- Ag2LaGeSi (space group I4mm, #107): DFT (r2SCAN) volume per atom 20.3 Å³ per atom
- Ta5V intermetallic (space group P4/mmm, #123), +3% uniaxial strain along [110]: rev-vdW-DF2 volume per atom 17.4 Å³ per atom
- CsRbH2Se2 (space group P1): AM05 volume per atom 32.6 Å³ per atom
- zirconium oxide ZrO2 (space group C2/m, #12): r2SCAN+SOC volume per atom 14.9 Å³ per atom [expt.: ZrO2 (P21/c): volume = 11.73 Å³/atom (298 K, diffraction)]
- KB3S5 (space group P1, #1), +1.2% uniaxial strain along [010]: hybrid DFT (HSE06) volume per atom 21.6 Å³ per atom
- HfZrZnIn intermetallic (space group I4/mmm, #139), at 15 GPa: rMS-RPBEl volume per atom 17.6 Å³ per atom
- cobalt tantalum silicide Co2TaSi3 (space group P-4m2, #115): hybrid DFT (HSE06) volume per atom 13.7 Å³ per atom
- Cd3Se2Te (space group P3m1, #156): PET-OMat-S (machine-learned potential) volume per atom 32.0 Å³ per atom
- YSeI (space group Pmmn, #59), -2% biaxial strain in the (001) plane: sX-LDA volume per atom 33.6 Å³ per atom
- potassium silver fluoride KAgF6 (space group R-3m, #166), at 4.5 GPa: SCAN+rVV10 volume per atom 12.6 Å³ per atom
- Mg2STe (space group I-42d, #122), at 3 GPa: TPSS volume per atom 26.4 Å³ per atom
- ScSeF (space group C2/m, #12), +2.25% biaxial strain in the (001) plane: r2SCAN+D3(BJ) volume per atom 18.2 Å³ per atom
- ZrTi3N4O2 (space group Cm): r2SCANh volume per atom 11.5 Å³ per atom
- IrGaO4 (space group I41md): rMS-RPBEl volume per atom 10.6 Å³ per atom
- Sn3C2Si3 (space group P3m1, #156): DFT (PBEsol) volume per atom 17.7 Å³ per atom
- hexagonal TiB2: DFT (r2SCAN) volume per atom 8.5 Å³ per atom [expt.: volume = 8.59 Å³/atom (diffraction)]
- FeCuBaYO5 (space group P4mm, #99), -1% uniaxial strain along [001]: hybrid DFT (HSE06) (remark: not the ground state) volume per atom 12.8 Å³ per atom
- BeZn3S4 (space group P-43m): DFT (PBEsol) volume per atom 17.9 Å³ per atom
- CaGa3 intermetallic (space group Pm-3m, #221): MS1 volume per atom 20.1 Å³ per atom
- cesium palladium bromide CsPdBr3 (space group C2/m, #12): PET-OMat-S (machine-learned potential) volume per atom 40.7 Å³ per atom
- Ti3TaC2N2 (space group P3m1, #156): DFT (PBEsol) volume per atom 10.4 Å³ per atom
- Ga2In2TeS5 (space group Cm, #8): BEEF-vdW volume per atom 26.2 Å³ per atom
- copper yttrium sulfide CuYS2 (space group Pnma, #62): DFT (r2SCAN) volume per atom 20.2 Å³ per atom [expt.: volume = 21.06 Å³/atom (diffraction)]
- ilmenite SnZnO3, +2.4% uniaxial strain along [0001]: HISS volume per atom 11.4 Å³ per atom